DFT results

Sn₅GeS₂Se₂Te₂ (Cm, monoclinic)
functional: optB88-vdW
cell volume per atom: 30 Å³ per atom

MgIn2GeN4 (I-42m)
functional: r2SCAN+D3(BJ)-ATM
cell volume per atom: 14 Å³ per atom

InGa2SbAs2 (Imm2)
functional: PET-OMAD-S (machine-learned potential)
cell volume per atom: 26 Å³ per atom

RbAgTe (P6₃/mmc, hexagonal)
functional: PET-OMat-S+D3(BJ) (machine-learned potential)
cell volume per atom: 34 Å³ per atom

TlCdFCl2 (P21/m)
functional: rVV10
cell volume per atom: 25 Å³ per atom

Li₂NiO₂ (Immm, orthorhombic)
functional: r2SCAN+rVV10
cell volume per atom: 9 Å³ per atom
expt.: volume 9.39 Å³/atom (diffraction)

ZrFe4Pd (F-43m)
functional: HISS
cell volume per atom: 15 Å³ per atom

InGa₃P₃Sb (P3m1, trigonal), -1.6% biaxial strain in the (11-20) plane
functional: DFT (PBEsol)
cell volume per atom: 23 Å³ per atom

Ti2C (P-3m1)
functional: AM05
cell volume per atom: 13 Å³ per atom

YSeF (P4/nmm, tetragonal)
functional: DFT (LDA)
cell volume per atom: 17 Å³ per atom
expt.: YSeF (Pnma): volume 21.28 Å³/atom (diffraction)

LaAuGa₆ (P4/mmm, tetragonal)
functional: HSE12s
cell volume per atom: 20 Å³ per atom

CdMgSSe (R3m, rhombohedral), +0.75% biaxial strain in the (0001) plane
functional: DFT (r2SCAN)
cell volume per atom: 26 Å³ per atom

CaF₂ (Fm3̄m, cubic)
functional: DFT (LDA)
cell volume per atom: 13 Å³ per atom
expt.: volume 13.58 Å³/atom (diffraction)

VRuCoSi₃ (R3m, rhombohedral), at 12 GPa
functional: DFT (LDA)
cell volume per atom: 13 Å³ per atom

HfZr3Se6Te2 (P3m1), +0.75% biaxial strain in the (0001) plane
functional: HSE06+D3(BJ)
cell volume per atom: 25 Å³ per atom

In3N2 (R-3m)
functional: vdW-DF3-opt1
cell volume per atom: 15 Å³ per atom

CrSnO₂ (P6₃/mmc, hexagonal), +1.5% biaxial strain in the (11-20) plane
functional: hybrid DFT (HSE06)
cell volume per atom: 13 Å³ per atom

CdSbO2F (P21/m), +1% biaxial strain in the (100) plane
functional: SevenNet-l3i5+D3(BJ) (machine-learned potential)
cell volume per atom: 16 Å³ per atom

HfZrTi2As2 (I4mm), at 2.5 GPa
functional: hybrid DFT (HSE06)
cell volume per atom: 17 Å³ per atom

Y₂Ag₂TeSe₃ (Cm, monoclinic)
functional: DFT (PBEsol)
cell volume per atom: 25 Å³ per atom

ZnInGaTe₄ (I4̄, tetragonal)
functional: hybrid DFT (HSE06)
cell volume per atom: 32 Å³ per atom

spinel MgV₂O₄, +3% biaxial strain in the (001) plane
functional: MACE-MPA-0 (machine-learned potential)
remark: not the ground state
cell volume per atom: 12 Å³ per atom
expt.: unstrained MgV2O4 (Fd-3m): volume 10.66 Å³/atom (diffraction)

scheelite-type GdVO₄
functional: DFT (r2SCAN)
cell volume per atom: 12 Å³ per atom
expt.: GdVO4 (I41/amd): volume 13.86 Å³/atom (293 K, diffraction)

AuNCO (R3̄, rhombohedral), at 4 GPa
functional: DFT (PBEsol)
cell volume per atom: 16 Å³ per atom

Y₂PdAg (Fm3̄m, cubic)
functional: DFT (PBEsol)
cell volume per atom: 22 Å³ per atom

MgSnS2 (P63mc)
functional: SCAN+rVV10
cell volume per atom: 25 Å³ per atom

hcp In
functional: vdW-DF-C09
cell volume per atom: 26 Å³ per atom
expt.: In (I4/mmm): volume 26.14 Å³/atom (diffraction)

CN (Pnnm, orthorhombic), +1.6% biaxial strain in the (010) plane
functional: DFT (r2SCAN)
cell volume per atom: 6 Å³ per atom

PtRhAl2 (I4/mmm)
functional: DFT (r2SCAN)
cell volume per atom: 14 Å³ per atom

NbAgCo4 (F-43m)
functional: BEEF-vdW
remark: doubtful
cell volume per atom: 13 Å³ per atom

CuS2 (Pnnm)
functional: r2SCAN+D3(BJ)
cell volume per atom: 16 Å³ per atom
expt.: CuS2 (P21): volume 15.50 Å³/atom (293 K, diffraction)

AuGaO2 (R-3m)
functional: hybrid DFT (HSE06)
cell volume per atom: 12 Å³ per atom